crystal  symmetry  theory  volume per atom [Å³ per atom]  lab value
hexagonal ScCo₃B₂  P6/mmm, #191  vdW-DF2  10.9  volume 10.27 Å³/atom (diffraction)